DFT results

tetragonal Hf$_2$N (P4$_2$/mnm) by revPBE+SOC => density of states within about 0.2 eV of the Fermi energy 0.423 states/eV per atom
wurtzite GaAs (P63mc) by PBE+D3(BJ) => average volume per atom 23.2 Å^3/atom [measured: GaAs (F-43m): volume = 22.59 Å³/atom (diffraction)]
orthorhombic Ti$_2$Mg$_3$O$_7$ (Cmc2$_1$) by rigid-ion Morse (force field) => average volume per atom 10.3 Å^3/atom
hexagonal GaInTe$_3$ (P6$_3$/mmc) by DFT-PBE => enthalpy of formation -0.10 eV per atom
monoclinic ordered In$_{0.25}$Ga$_{0.5}$Al$_{0.25}$P (Pm), biaxial ε$_∥$ = +0.5%, (010) plane by HSE06@PBE => theoretical E$_g$ (direct) 1.785 eV
rhombohedral In$_2$PBr (R3m) by PET-OMAD-S+D3(BJ) (machine-learned potential) => enthalpy of formation -0.17 eV per atom
SnZnPF (P4/mmm) by DFT-r2SCAN (remark: without LO-TO splitting) => highest-frequency Γ mode without LO–TO splitting 373 cm-1
rhombohedral ordered ScIn$_{0.5}$Ga$_{0.5}$O$_3$ (R3), uniaxial [11$\bar{2}$0] strain of -1.5% by DFT-PBE => mean ε$_{trans}$ 0.521 %
NbSSe, two-dimensional (2D) nanosheet, in-plane ε$_{xx}$ = ε$_{yy}$ = +3% by PW91 (remark: doubtful) => work function 5.97 eV
trigonal ordered Cd$_{0.5}$Hg$_{0.5}$S$_{0.5}$Se$_{0.5}$ (P3m1), +2% biaxial strain in (0001), no Poisson relaxation by DFT (LDA) (remark: without LO-TO splitting) => highest-frequency Γ mode without LO–TO splitting 245 cm-1
ilmenite-type MnGeO$_3$ by DFT-PBEsol (remark: doubtful) => hole conductivity effective mass (directional harmonic mean) 2.375 m_e
trigonal Mo$_3$Nb$_2$TiN$_6$ (P3m1), [11$\bar{2}$0]–[1$\bar{1}$00] shear strain: +6.75% by PET-OMat-S (machine-learned potential) => energy relative to the unstrained structure 22.08 meV/atom, shear stress 10.23 GPa
monoclinic Hg$_3$Cd$_3$S$_5$Se (Cm) by PET-OMat-S (machine-learned potential) => lowest ω$_{opt}$(Γ) (< 0 if imaginary) 23.65 cm-1
Cu2GeSe3 (Cm) by DFT-PBEsol => ρ$_{calc}$ 5.621 g/cm³, average distance from each atom to its closest neighbor 2.371 Å, unit-cell parameter a 6.869 Å, unit cell dimension b 11.82 Å, unit cell dimension c 6.755 Å, lattice angle β of the conventional cell 109.8 ° [measured: Cu2GeSe3 (tetragonal): density = 5.57 g/cm³ (directly measured)]
tetragonal Y$_2$Ba$_3$S$_6$ (I4/mmm) by DFT-PBEsol => hole conductivity effective mass (directional harmonic mean) 0.644 m_e
tetragonal Ru$_2$Si$_3$, biaxial ε$_∥$ = -0.75%, (001) plane by DFT-PBEsol => electron band mass 1.36 m_e [measured: unstrained Ru2Si3 (orthorhombic, Pbcn): electron mass = 3.9 m_e (Hall mobility and Seebeck)]
trigonal ordered CuAl$_{0.5}$Ga$_{0.5}$O$_2$ (P$\bar{3}$m1) by DFT-r2SCAN => bulk modulus 181 GPa
cubic InLaSr$_2$ (Fm$\bar{3}$m) by DFT-PBE => average volume per atom 38.2 Å^3/atom
tetragonal V$_2$Se$_5$ (I4/mmm), under 6 GPa by DFT-PBE (remark: doubtful: the k-mesh, or the interpolation on it, may be too coarse) => density of states within about 0.2 eV of the Fermi energy 0.685 states/eV per atom
trigonal Zr$_2$TiN$_3$ (P$\bar{3}$m1) by DFT-PBEsol => average volume per atom 11.0 Å^3/atom
tetragonal MoZrHf$_2$N$_4$ (P4mm), under 2 GPa by DFT-r2SCAN => volumetric strain -0.754 %
trigonal ordered Ge$_{0.625}$Si$_{0.375}$ (P3m1) by DFT-PBEsol => average volume per atom 21.6 Å^3/atom
tetragonal ordered ZnS$_{0.5}$Se$_{0.5}$ (P$\bar{4}$m2), +1.5% biaxial strain in (110), no Poisson relaxation by DFT-PBE => lowest ω$_{opt}$(Γ) (< 0 if imaginary) 81.41 cm-1, average high-frequency dielectric constant 6.689, zero-frequency electronic refractive index (directional average) 2.586
klockmannite CuSe (P63/mmc), +2.4% uniaxial strain along [0001], other dimensions held by DFT-PBEsol => density of states within about 0.4 eV of the Fermi energy 0.328 states/eV per atom, energy relative to the unstrained structure 4.491 meV/atom, σ$_{uniaxial}$ (tensile > 0) 3.083 GPa